Simulation summary

IrBa₂O₄ in No. 139, under biaxial strain of +1% in the (110) plane; SG4; cell volume per atom 15.2 A^3/atom
CdTi₂ in No. 69; PBEsol; cell volume per atom 17.6 A^3/atom; vs observed: CdTi2 (I4/mmm): volume = 18.36 Å³/atom (diffraction)